DFT results

r2SCANh run on T2-MgAl2C2 (remark: without LO-TO splitting) finished: highest-frequency Γ mode without LO–TO splitting = 665 cm^-1
r2SCAN run on Mg3MoAs2S2 (P63/mmc) (remark: without LO-TO splitting) finished: highest-frequency Γ mode without LO–TO splitting = 411 cm^-1
r2SCAN run on ordered RbTa0.5Nb0.5O3 (I4mm) (remark: without LO-TO splitting) finished: highest-frequency Γ mode without LO–TO splitting = 879 cm^-1
r2SCAN run on Al3O3(PO4) (P31m) (remark: without LO-TO splitting) finished: highest-frequency Γ mode without LO–TO splitting = 1234 cm^-1
r2SCAN run on ordered Bi6W0.5Mo1.5TeO18 (P1) (remark: without LO-TO splitting) finished: highest-frequency Γ mode without LO–TO splitting = 952 cm^-1
r2SCAN+rVV10 run on MgTeS3 (R3c) (remark: without LO-TO splitting) finished: highest-frequency Γ mode without LO–TO splitting = 348 cm^-1
r2SCAN+rVV10 run on sodium cadmium tin sulfide (Na2CdSnS4) (Pmn21) (remark: without LO-TO splitting) finished: highest-frequency Γ mode without LO–TO splitting = 368 cm^-1
HSE06 run on Ti5WO13 (P-1) (remark: without LO-TO splitting) finished: highest-frequency Γ mode without LO–TO splitting = 1000 cm^-1
r2SCAN run on yttrium titanium ruthenium oxide (YTiRuO6) (P1) (remark: without LO-TO splitting) finished: highest-frequency Γ mode without LO–TO splitting = 796 cm^-1
HSE06 run on Ti2PoO6 (Pbcn) (remark: without LO-TO splitting) finished: highest-frequency Γ mode without LO–TO splitting = 871 cm^-1
r2SCANh run on antiferroelectric lead zirconate (remark: without LO-TO splitting) finished: highest-frequency Γ mode without LO–TO splitting = 790 cm^-1
r2SCAN run on β-K2SO4-type barium orthosilicate (remark: without LO-TO splitting) finished: highest-frequency Γ mode without LO–TO splitting = 933 cm^-1; vs experimental value: highest zone-centre phonon = 910 cm⁻¹ (powder, Raman)
HSEsol run on CaI2Cl4 (Imma) (remark: without LO-TO splitting) finished: highest-frequency Γ mode without LO–TO splitting = 299 cm^-1
r2SCAN run on Sc2Si3O9 (P-1) (remark: without LO-TO splitting) finished: highest-frequency Γ mode without LO–TO splitting = 1170 cm^-1
r2SCANh run on Cu2ZnSiTe2S2 (C2) (remark: without LO-TO splitting) finished: highest-frequency Γ mode without LO–TO splitting = 473 cm^-1
r2SCAN+U run on LiCr(TeO3)2 (P3) (remark: without LO-TO splitting) finished: highest-frequency Γ mode without LO–TO splitting = 847 cm^-1